[DFT (LDA)] trigonal ordered Ga0.5Al0.5N (space group P3m1, #156): mean electron effective mass = 0.27 electron masses
[DFT-r2SCAN] trigonal ordered ZnS0.625Se0.375 (space group P3m1, #156), +2% biaxial strain in the (0001) plane: volume = 21.3 Å³ per atom
[DFT (LDA)] Sn2NF (space group Pmn21), -2% uniaxial strain along [100]: volume = 17.3 Å³ per atom
[MACE-MPA-0 (machine-learned potential)] tetragonal RhNiAl2 (space group P4/mmm, #123): volume = 12.8 Å³ per atom
[DFT-PBEsol] cubic NaMgNdHg (space group F-43m, #216), -1% uniaxial strain along [001] (remark: not the ground state): volume = 26.0 Å³ per atom
[DFT-PBE] monoclinic MgZn2O3 (space group Cm, #8), +2% uniaxial strain along [010]: volume = 12.4 Å³ per atom
[DFT-PBEsol] Mn2CuAuIn8 (space group P422), +2% uniaxial strain along [110]: density of states within about 0.4 eV of the Fermi level = 0.555 states/eV per atom, spin polarisation near the Fermi level = 1.57 %, largest spin moment on one atom = 3.281 μB
[PW91] In2PAs (space group R-3m) (remark: without LO-TO splitting): highest zone-center phonon frequency = 193 cm⁻¹
[DFT-r2SCAN] rhombohedral ordered RuGe0.25Sn0.75 (space group R3, #146) (remark: doubtful: it includes the strain energy of another functional's geometry): formation energy = -0.06 eV per atom
[DFT-PBE] Sc2Al3BN6 (space group Cm): mean electron effective mass = 0.81 electron masses
[DFT-HSE06] CoCl2 (cobaltous chloride), 2D sheet, +3.6% biaxial strain in its plane: electron affinity = 4.10 eV
[PET-MAD-S 1.6 (machine-learned potential)] rhombohedral InAgBr2 (space group R3m, #160) (remark: without LO-TO splitting): highest zone-center phonon frequency = 135 cm⁻¹
[PBE+U] GdMn4Zn8 (space group I4/mmm): net magnetic moment = 0.31 μB per atom
[DFT-PBE] orthorhombic In3Sn (space group Cmmm, #65), +1.5% biaxial strain in the (010) plane, other dimensions held: lowest optical phonon at the zone centre (negative if imaginary) = 12.19 cm⁻¹
[PET-OMat-S (machine-learned potential)] hexagonal RbAu4Al6 (space group P-6m2, #187): bulk modulus = 81 GPa
[MACE-MPA-0 (machine-learned potential)] cubic Ba2LaNbO6 (space group Fm-3m, #225): volume = 16.9 Å³ per atom [experiment: Ba2LaNbO6 (C2/m): volume = 16.10 Å³/atom (diffraction)]
[DFT-PBEsol] Pd3Fe (space group C2/m): density of states within about 0.2 eV of the Fermi level = 0.941 states/eV per atom, mean Fermi velocity = 3.339 10⁵ m/s, spin polarisation near the Fermi level = -59.73 %, largest spin moment on one atom = 3.133 μB [experiment: Pd3Fe (AuCu3 type, Pm-3m): ordered moment = 2.73 μB (for Fe, literature value, atomic order possibly incomplete)]
[DFT-PBEsol] rhombohedral perovskite potassium metaniobate, -1% uniaxial strain along [11-20]: calculated smallest direct gap = 2.787 eV
[DFT (LDA)] L10 FePt (space group P4/mmm): lowest optical phonon at the zone centre (negative if imaginary) = 169.5 cm⁻¹
[GW (G₀W₀@PBE)] delafossite CuInO2 (space group R-3m): calculated band gap = 1.47 eV
[DFT (LDA)] orthorhombic germanium(II) selenide: volume = 21.9 Å³ per atom [experiment: volume = 22.91 Å³/atom (diffraction)]
[GFN1-xTB (tight binding)] trigonal WSSe (space group P-3m1, #164), +0.75% uniaxial strain along [11-20] (remark: without LO-TO splitting): highest zone-center phonon frequency = 424 cm⁻¹ [experiment: WSSe (P3m1): highest zone-centre phonon = 422 cm⁻¹ (film, 1 layer, 10 K, Raman)]
[rev-vdW-DF2] delta-TiH2 (space group Fm-3m), at 3 GPa: volume = 7.0 Å³ per atom [experiment: TiH2 (Fm-3m) at ambient pressure: volume = 7.42 Å³/atom (diffraction)]
[HSE03] tetragonal KLaZrTiO6 (space group I-4, #82), +3% biaxial strain in the (001) plane, other dimensions held: calculated band gap = 3.56 eV